DFT results

Task: estimate the HSE06@PBE result for MgHgCdS3 [#156].
Answer: computed E_g (direct) 1.713 eV

Task: estimate the DFT-HSE06 result for Be3Hg3SeTe5 [P3m1] (+1% uniaxial strain along [0001]).
Answer: computed E_g (direct) 0.308 eV

Q: What does rev-vdW-DF2 give for Sr2Li2STeF2 [#99]?
A: The computed E_g (direct) is 2.435 eV.

Task: estimate the GW (G0W0@r2SCAN) result for Pb3Cd2S2Te3 [#8].
Answer: computed E_g (direct) 1.386 eV

In the lab, Ga2Te5 (I4/m) shows a smallest direct gap of 1.36 eV (film, optical absorption corrected for scattering).
Task: estimate the AM05 result for digallium pentatelluride [#87] (+2.25% [001]/[100] shear strain).
Answer: computed E_g (direct) 0.794 eV

In the lab, BiOF (P4/nmm) shows a band gap of 3.93 eV (powder, diffuse reflectance).
Q: What does DFT-HSE06 give for bismuth oxyfluoride [#166]?
A: The computed E_g (direct) is 4.526 eV, the shear modulus (VRH average) is 33.41 GPa, the aggregate Young's modulus Y (VRH) is 84.82 GPa, the second-order elastic constant C11 is 139.9 GPa, the second-order elastic constant C12 is 55.24 GPa and the second-order elastic constant C13 is 34.46 GPa.

Task: estimate the DFT-HSE06 result for Tl2GeClBr5 [#107].
Answer: computed E_g (direct) 2.002 eV

Task: estimate the HSEsol result for SnPtO4 [Cmmm] (+1.5% biaxial strain in the (100) plane, other dimensions held).
Answer: computed E_g (direct) 1.409 eV, elastic strain energy 10.44 meV per atom and avg. in-plane stress (+ = tension) 9.604 GPa